DFT results

CsRb3K2As2 (P3m1, #156), at 3 GPa by PET-OMAD-S (machine-learned potential) (remark: without LO-TO splitting) → highest-frequency Γ mode without LO–TO splitting 165 1/cm
CoRh2Pd (I-4m2) by AM05 → net magnetization 0.66 μB per atom
CdZnTe2 (P3m1, #156) by DD-r2SCANH → calculated E_g^dir 1.789 eV
CaF2-type NiSi2, +3.6% biaxial strain in the (111) plane, other dimensions held by MACE-MPA-0 (machine-learned potential) → strain energy 33.29 meV/atom, half-trace of the in-plane stress tensor (compression negative) 9.971 GPa
Fe6CoNi2Si3 (Imm2, #44) by r²SCAN → net magnetization 1.40 μB per atom
AgMg2GaO4 (I-42m, #121), +2.25% shear strain between [001] and [100] by DD-PBE0 → calculated VBM–CBM gap 3.35 eV
BaScPt2Zn (I-4m2) by GGA-PBEsol (remark: without LO-TO splitting) → highest-frequency Γ mode without LO–TO splitting 247 1/cm
MgPb3Sn2Se6 (P3m1, #156), +5.4% shear strain between [11-20] and [1-100] by HISS (remark: doubtful: the cells may differ in a second way, such as a distortion that only some of them made, so their differences needn't come from the stated change) → calculated VBM–CBM gap 0.28 eV
VWC (P31m), on the lattice of TiWC by r²SCAN → electron-phonon resistivity at 300 K 52.7 uOhm cm
HfS2 (P63mc, #186) by optB88-vdW → volume 22.6 A^3/atom
LiSc2O3H (Immm, #71) by GGA-PBEsol → crystal density 4.051 g/cm^3, mean nearest-neighbour (NN) spacing 1.851 Å, length of lattice vector a 3.129 Å, lattice constant b 3.422 Å, lattice parameter c 11.17 Å, average of the 9 shortest interatomic distances from the Sc site 2.275 Å
B2 NiAl, +1% uniaxial strain along [110] by optB88-vdW → volume 12.1 A^3/atom [experiment: unstrained NiAl (Pm-3m): volume 11.96 Å³/atom (diffraction)]
CuIn (P6/mmm) by HSE → minimum optical phonon frequency ω_min at the Γ point (imaginary modes negative) 51.70 1/cm
Si6MoWCo4 (I4/mmm, #139) by LDA (remark: doubtful: it includes the strain energy of another functional's geometry) → E_form -0.37 eV/atom
Hg2ZnSe2Te (I-4m2) by GGA-PBEsol → E_form -0.30 eV/atom
MgCdHgTe3 (P-4m2) by r²SCAN → E_form -0.60 eV/atom
HfNbSn (Fmm2, #42) by GGA-PBEsol (remark: doubtful: it relaxed to a cell whose proportions differ from the given one's by over 8%) → volume 19.8 A^3/atom
B2NAs (Pmn21, #31) by r²SCAN → crystal density 4.795 g/cm^3, mean nearest-neighbour (NN) spacing 1.706 Å, length of lattice vector a 2.992 Å, lattice constant b 5.230 Å, lattice parameter c 4.894 Å, average of the 4 shortest interatomic distances from the As site 1.993 Å
Ca2ZrSnN4 (P2/m), at 4 GPa by HSE (remark: without LO-TO splitting) → highest-frequency Γ mode without LO–TO splitting 651 1/cm
TaPd2Al (P4/mmm) by GGA-PBEsol → volume 14.9 A^3/atom
Cd4ZnO5 (I4, #79) by GGA-PBEsol → elastic tensor component C33 166.5 GPa, elastic tensor component C44 50.16 GPa, VRH Poisson's ratio 0.350, aggregate compressional wave velocity V_P 5.057 km s⁻¹, isotropic aggregate V_S 2.428 km s⁻¹, Debye characteristic temperature from elastic data 352.1 K
Y2ZnIn3 (Cm, #8) by GGA-PBEsol → density of states N(E) averaged over approximately E_F ± 0.2 eV 0.541 states/eV per atom, G_Hill 44.43 GPa, Young's modulus (Voigt–Reuss–Hill average) 109.5 GPa, direction-averaged Drude plasma frequency 3.542 eV, mean ρ_0 × λ over crystal directions 20.34 10⁻¹⁶ Ω m², VRH Poisson's ratio 0.233
c-BN by LDA → average ε_∞ 4.529, long-wavelength index of refraction (isotropic average) 2.128, birefringence n_∥ − n_⊥ relative to the optic axis 0.000 [experiment: electronic permittivity 4.5 (zincblende), refractive index 2.1 (300 K, infrared); BN (hexagonal layered (hBN), P63/mmc): size of the birefringence 0.9 (single crystal, at 250 nm, optically negative, imaging spectroscopic ellipsometry)]
KSbSe2 (R-3m, #166) by MS0 → E_form -0.71 eV/atom